Simulation summary

[DFT (r2SCAN)] In2AsSb (110) (No. 26), 3.9 Å film: calculated direct band gap = 1.702 eV [measured: InAs0.50Sb0.50 (alloy, zinc blende, F-43m): band gap = 0.11 eV (film, 5 K, magneto-infrared transmission)]
[DFT (PBEsol)] Ga2In3P5 (100) (No. 5), 13.5 Å film: calculated direct band gap = 1.200 eV
[N12-SX] CsNa5Bi2 (P3m1), (11-20) surface, 5.4 Å film: calculated direct band gap = 0.488 eV
[DFT (PBEsol)] orthorhombic AGS (010), 4.0 Å film: calculated direct band gap = 2.620 eV [measured: AgGaS2 (Pna21): band gap = 2.7 eV (nanostructure, 295 K, optical absorption)]
[hybrid DFT (HSE06)] Sr2N2Cl (010) (No. 15), 4.1 Å film (remark: doubtful): calculated direct band gap = 0.401 eV
[DFT-LDA] Al2GaPSb2 (No. 8): calculated direct band gap = 0.854 eV
[hybrid DFT (HSE06)] SnHgAg2S3Te (010) (No. 8), 4.1 Å film: calculated direct band gap = 1.942 eV
[mTASK] Nb2Mg2O7 (110) (No. 12), 10.4 Å film: calculated direct band gap = 4.582 eV